Simulation summary

1. monoclinic Y5ScN6 (C2/m, no. 12): strained cells' levels (r²SCAN, without spin-orbit coupling) holes' deformation potential 3.4 eV
2. orthorhombic AlOF(112) surface (Cmcm, no. 63): DFT (r2SCAN) surface energy 1.04 J/m2
3. TiO2 (Pbcn): hybrid DFT (HSE06) (remark: without LO-TO splitting) top optical phonon 833 cm-1; vs experiment: TiO2 (rutile, P42/mnm): highest zone-centre phonon 826 cm⁻¹ (Raman)
4. cubic BaSrGaTaO6(210) surface (F-43m, no. 216): DFT (r2SCAN) surface energy 1.38 J/m2